{"compound": "CsTi₂NTe₂", "space_group": "P4/mmm, No. 123", "method": "r²SCAN+rVV10", "site magnetic moment (max.) [μB]": 0.49, "spontaneous magnetization [T]": 0.00, "magnitude of the spin polarisation of the Fermi-level density of states [%]": 0.0, "energy of the lowest non-ferromagnetic order relative to the ferromagnetic state [meV per magnetic atom]": -10.5}
{"compound": "La₃MgSb₂", "space_group": "P4̄m2, No. 115", "method": "r2SCAN", "site magnetic moment (max.) [μB]": 0.28, "spontaneous magnetization [T]": 0.10, "magnitude of the spin polarisation of the Fermi-level density of states [%]": 23}
{"compound": "Lu₃In", "space_group": "P6₃/mmc, No. 194", "method": "r2SCAN", "remark": "the magnetic order is undecided", "site magnetic moment (max.) [μB]": 0.15, "spontaneous magnetization [T]": 0.00, "magnitude of the spin polarisation of the Fermi-level density of states [%]": 0.0, "energy of the lowest non-ferromagnetic order relative to the ferromagnetic state [meV per magnetic atom]": -2}
{"compound": "AlTi₂O₅", "space_group": "Cmcm, No. 63", "method": "r2SCAN", "site magnetic moment (max.) [μB]": 0.34, "spontaneous magnetization [T]": 0.13, "magnitude of the spin polarisation of the Fermi-level density of states [%]": 100, "energy of the lowest non-ferromagnetic order relative to the ferromagnetic state [meV per magnetic atom]": 5}
{"compound": "CsMnSb", "space_group": "P4/nmm, No. 129", "method": "r²SCAN+rVV10", "site magnetic moment (max.) [μB]": 4.28, "spontaneous magnetization [T]": 0.00, "energy of the lowest non-ferromagnetic order relative to the ferromagnetic state [meV per magnetic atom]": -239, "lab value": "ordered moment 4.31 μB (for Mn, at 10 K, by neutron diffraction)"}
{"compound": "o-lithium manganese(III) oxide", "method": "r²SCAN+U", "site magnetic moment (max.) [μB]": 3.27, "spontaneous magnetization [T]": 0.00, "energy of the lowest non-ferromagnetic order relative to the ferromagnetic state [meV per magnetic atom]": -93, "lab value": "ordered moment 3.69 μB (for Mn, at 11 K, by neutron diffraction, on a powder)"}
{"compound": "Ba₂Pt₂I", "space_group": "P6₃/mmc, No. 194", "method": "r²SCAN+rVV10", "remark": "the magnetic order is undecided", "site magnetic moment (max.) [μB]": 0.11, "spontaneous magnetization [T]": 0.01, "magnitude of the spin polarisation of the Fermi-level density of states [%]": 25, "energy of the lowest non-ferromagnetic order relative to the ferromagnetic state [meV per magnetic atom]": 0.0}
{"compound": "Ba₂CuN₂", "space_group": "I4/mmm, No. 139", "method": "PBE", "site magnetic moment (max.) [μB]": 0.24, "spontaneous magnetization [T]": 0.10, "magnitude of the spin polarisation of the Fermi-level density of states [%]": 16, "energy of the lowest non-ferromagnetic order relative to the ferromagnetic state [meV per magnetic atom]": 2}
{"compound": "ReSi₂N₄", "space_group": "R3m, No. 160", "method": "r2SCAN", "remark": "the magnetic order is undecided", "site magnetic moment (max.) [μB]": 0.47, "spontaneous magnetization [T]": 0.00, "magnitude of the spin polarisation of the Fermi-level density of states [%]": 0.0, "energy of the lowest non-ferromagnetic order relative to the ferromagnetic state [meV per magnetic atom]": -3}
{"compound": "Hf₂Ti₂Cu", "space_group": "I4/mmm, No. 139", "method": "r²SCAN+rVV10", "site magnetic moment (max.) [μB]": 0.59, "spontaneous magnetization [T]": 0.00, "magnitude of the spin polarisation of the Fermi-level density of states [%]": 0.0, "energy of the lowest non-ferromagnetic order relative to the ferromagnetic state [meV per magnetic atom]": -3.9}
{"compound": "KTcO₃", "space_group": "Pm3̄m, No. 221", "method": "r2SCAN", "site magnetic moment (max.) [μB]": 0.57, "spontaneous magnetization [T]": 0.00, "magnitude of the spin polarisation of the Fermi-level density of states [%]": 0.0, "energy of the lowest non-ferromagnetic order relative to the ferromagnetic state [meV per magnetic atom]": -27}
{"compound": "MgCo₆P₄", "space_group": "P6̄m2, No. 187", "method": "r2SCAN", "remark": "the magnetic order is undecided", "site magnetic moment (max.) [μB]": 0.49, "spontaneous magnetization [T]": 0.19, "magnitude of the spin polarisation of the Fermi-level density of states [%]": 27, "energy of the lowest non-ferromagnetic order relative to the ferromagnetic state [meV per magnetic atom]": 3}